compound; symmetry; case; theory; remark; result; expt.
ordered Ge0.75Si0.25O2; P2/m; Al substituting for Ge (Al_{Ge}) (site 2 of 2), x_Al = 16.7%; LDA; -; "computed maximum gap around the Fermi energy 2.261 eV; computed energy gap between occupied and unoccupied states 0.000 eV"; -
MgMnS3; R-3; V substituting for Mn, 1 in 6; PBEsol; -; "lattice parameter a 6.066 Å; c lattice constant 16.60 Å; average distance from the impurity site to the 6 nearest atoms 2.341 Å; volume change per atom 0.432 %"; -
BaSrSnTiO6; Pmmm; -; LDA; -; hole effective mass mh* harmonically averaged over directions 1.212 m0; -
cristobalite-type BPO4; -; Sn substituting for P (Sn_{P}), site fraction 1/5; PBEsol; -; substitution energy 6.1 eV; -
WTiC2; R-3m; (11-20) facet, 9.1 Å thick; revPBE; -; computed energy gap 0.0 eV; -
BiAsO4; I4_1/a; neutral Bi vacancy (V_{Bi}), 24-atom supercell, referenced to the pure elements; PBEsol; doubtful; energy of formation 8.2 eV; -
Al2InN3; P3m1; (11-20) facet, 8.1 Å thick; r²SCAN; -; conduction band minimum below the vacuum level 3.8 eV; -
Ta2O5; Pbam; -; PBE0@PBE; -; "computed maximum gap around the Fermi energy 5.542 eV; computed energy gap between occupied and unoccupied states 5.542 eV"; Ta2O5 (phase not stated): band gap = 4.0 eV (approximate)
NiPtLaSi2; I4mm; -; PET-OMat-S (machine-learned potential); -; "G_Hill 42.08 GPa; modulus of elasticity (Hill average) 113.0 GPa; elastic tensor component C11 192.2 GPa; elastic tensor component C12 68.42 GPa; elastic tensor component C13 97.66 GPa; elastic tensor component C33 170.2 GPa"; -
PtGe2; Pnnm; -; PBEsol; -; "lattice parameter a 5.763 Å; cell length b 6.215 Å; c lattice constant 2.922 Å"; a = 5.779, b = 6.197, c = 2.914 Å (diffraction, on the paper's own axes)
β-Si3N4; -; C substituting for N (C_{N}) (site 2 of 2), site fraction 1/16; PBE; -; "total magnetic moment per cell 1 μ_B; highest spin magnetic moment among all atomic sites 0.354 μ_B"; -
cubic BAs; -; Sn substituting for As (Sn_{As}), site fraction 1/27; PBEsol; doubtful; "total magnetic moment per cell 0.266 μ_B; highest spin magnetic moment among all atomic sites 0.017 μ_B"; -
ordered PbSe0.5S0.5; P4/mmm; -; PBEsol; doubtful: the cell and its end members may not have kept one structure; E_mix (ref. PbS and PbSe, both Fm-3m) 12.94 meV atom⁻¹; -
LaBr2Cl; Pm; Ca substituting for La (next to 7 Br and 2 Cl), 25% Ca; r²SCAN; -; "computed maximum gap around the Fermi energy 3.514 eV; computed energy gap between occupied and unoccupied states 0.101 eV"; -
HfTeF2; P4/mmm; Bi substituting for Hf (Bi_{Hf}), site fraction 1/8; PBEsol; -; "lattice parameter a 4.180 Å; c lattice constant 5.556 Å; average distance from the impurity site to the 4 nearest atoms 2.275 Å; volume change per atom 3.838 %"; -
PbBr2; P6_3mc; isolated sheet, 2-layer; HSE06@PBE; -; VBM depth below vacuum 7.5 eV; -
NbP; P-6m2; (11-20) facet, 8.3 Å thick; LDA; -; computed energy gap 0.0 eV; bulk NbP (non-centrosymmetric tetragonal, I41md): band gap = 0 eV (metallic, no gap)
cubic SrF2; Fm-3m; Na substituting for Sr (Na_{Sr}), site fraction 1/8; SevenNet-l3i5 (machine-learned potential); -; substitution energy 6.8 eV; -
Si6C3SnGe2; Cm; -; PBE; -; smallest interatomic separation 1.906 Å; -
SnSi3C4; P-43m; -; PBE; -; "computed maximum gap around the Fermi energy 1.755 eV; computed energy gap between occupied and unoccupied states 1.755 eV"; -
ordered AlSb0.5As0.5; P-4m2; -; r²SCAN; -; "D_calc 3.991 g/cc; mean NN distance 2.537 Å; As–neighbour distance averaged over the 4 closest atoms 2.503 Å; Sb–neighbour distance averaged over the 4 closest atoms 2.636 Å"; -
CuPtHf2; P4/mmm; (110) facet, 4.7 Å thick; PBE; -; vacuum work function 4.0 eV; -
rhombohedral NiS; -; (11-20) facet, 18.8 Å thick; optB86b-vdW; doubtful: it includes the strain energy of another functional's geometry; surface formation energy 0.9 J m⁻²; -
3R-NbS2; R3m; sheet, 1 layer; r2SCAN+rVV10; -; vacuum work function 6.2 eV; -